Calculated properties

- ScNbO4 in P-4m2: rev-vdW-DF2 volume 11 Å³ per atom
- tetragonal GeO8SiZr2 in I-4, +1.6% uniaxial deformation along [100]: PBE volume 10 Å³ per atom
- cubic HfO3Pb: PBEsol volume 14 Å³ per atom; vs experiment: HfO3Pb (Pbam): volume 13.97 Å³/atom (diffraction)
- monoclinic HfTe4Ti in Pc: PBE volume 28 Å³ per atom
- InBPAs in R3m: LDA volume 19 Å³ per atom
- trigonal In2NP in P3m1, under 2 GPa pressure: PBE volume 20 Å³ per atom
- orthorhombic Cr2NbO8Ti in Cmmm, under 4 GPa pressure: SevenNet-l3i5 (machine-learned potential) volume 11 Å³ per atom
- monoclinic Cu5In3O4 in Cm: SevenNet-0 (machine-learned potential) volume 16 Å³ per atom